At the PET-OMat-S (machine-learned potential) level, Au2Ga2LuMg2 (R-3m, No. 166) (remark: without LO-TO splitting) shows a highest optical phonon frequency at Γ of 254 1/cm.
According to CAM-B3LYP, BeHgSe4Zn2 (R3m, No. 160) (on the lattice of BeHgZn2S4) has a calculated energy band gap of 4.93 eV.
According to HSE, LaScAl2O6 (P4/mmm) has a calculated energy band gap of 3.44 eV.
According to GGA-PBEsol, In4IrPt3Sr2 (P-4m2, No. 115) has a compression modulus of 94 GPa.
According to r2SCAN+rVV10, SSe2Sn3Te3 (P3m1, No. 156) has a density of states within about 0.2 eV of the Fermi energy of 0.197 states/eV per atom.
According to HSE, Nb2O8Sr3 (R-3m, No. 166) has a heat of formation of -3.03 eV per atom.
According to MACE-MPA-0 (machine-learned potential), AlB2-type MgB2 (P6/mmm) has a stiffness matrix element C44 of 69.99 GPa, a Voigt-Reuss-Hill Poisson ratio ν_VRH of 0.215, an isotropic aggregate VP of 10.76 km s⁻¹, a polycrystalline shear wave velocity of 6.487 km s⁻¹ and a θD from the mean sound velocity of 1010 K. In experiments on MgB2 (P6/mmm), the Poisson's ratio is 0.183 (ceramic, resonant ultrasound spectroscopy) and the Debye temperature is 1050 K (calorimetric, specific heat).
At the GGA-PBEsol level, CNTaW (P3m1, No. 156) shows a heat of formation of -0.44 eV per atom.
According to AM05, Ti3Zn5 (Pmmm) has a density of states within about 0.2 eV of the Fermi energy of 0.866 states/eV per atom and a largest atomic spin magnetic moment of 0.000 μ_B.
According to GGA-PBEsol, Ba4Hf3O10 (I4/mmm) (-2% uniaxial strain along [001]) has a CBM effective mass of 0.48 m₀.
According to PET-OMat-S (machine-learned potential), HfKTe2 (R3m, No. 160) has a mean atomic volume of 31.6 Å³ per atom.
According to HISS, W2Ru4IrPt (C2) (Amm2 order) has a calculated energy band gap of 0.00 eV.
According to mBJ, F4O2TeTl2 (I4/m, No. 87) has a harmonic average of the effective mass of holes over crystal directions of 1.321 m₀.
According to SevenNet-0 (machine-learned potential), CCa2Ni6Sn (R-3m, No. 166) has a mean atomic volume of 15.7 Å³ per atom.
At the GGA-PBEsol level, AgAuCu4Sn2 (Pmm2, No. 25) shows a heat of formation of -0.02 eV per atom.
According to BEEF-vdW, In3Pd4 (R-3, No. 148) has a mean atomic volume of 18.2 Å³ per atom.
According to DD-r2SCANH, weberite-type La3NbO7 (Pnma, No. 62) has a calculated energy band gap of 5.00 eV. Measurements on La3NbO7 (phase not stated) find a band gap of 3.9 eV (powder).
At the GGA-PBEsol level, PdTi (P4/mmm, No. 123) shows a density of states within about 0.2 eV of the Fermi energy of 1.331 states/eV per atom and an average band velocity magnitude at EF of 3.555 10⁵ m/s.
According to optB86b-vdW, AlAu2Ca2Ga3 (Cm, No. 8) (at 2 GPa) has a density of states within about 0.2 eV of the Fermi energy of 0.304 states/eV per atom.
At the LDA level, D019 Co3Mo (-2% uniaxial strain along [1-100]) shows a density of states within about 0.2 eV of the Fermi energy of 1.043 states/eV per atom, a near-EF spin polarization of 0.78 % and a largest atomic spin magnetic moment of 0.102 μ_B.
At the r²SCAN level, CrS (P63/mmc, No. 194) (remark: not the ground state) shows a stiffness matrix element C12 of 81.80 GPa, a stiffness matrix element C13 of 47.01 GPa, a stiffness matrix element C33 of 171.7 GPa, a stiffness matrix element C44 of 20.17 GPa, a largest atomic spin magnetic moment of 3.832 μ_B and a Voigt-Reuss-Hill Poisson ratio ν_VRH of 0.364. In experiments on CrS (monoclinic, C2/c), the ordered moment is 3.4 μB (for Cr, neutron diffraction).
According to GGA-PBEsol, Br6K2Pb (I4/m, No. 87) has an extinction coefficient κ (λ = 193 nm) of 1.174.
At the MACE-MPA-0 (machine-learned potential) level, CdNa4Sn2Zn (C2/m, No. 12) (remark: without LO-TO splitting) shows a highest optical phonon frequency at Γ of 204 1/cm.
According to rVV10, Cd2CoMn (P4/mmm, No. 123) has a magnetic moment of 1.23 μB/atom.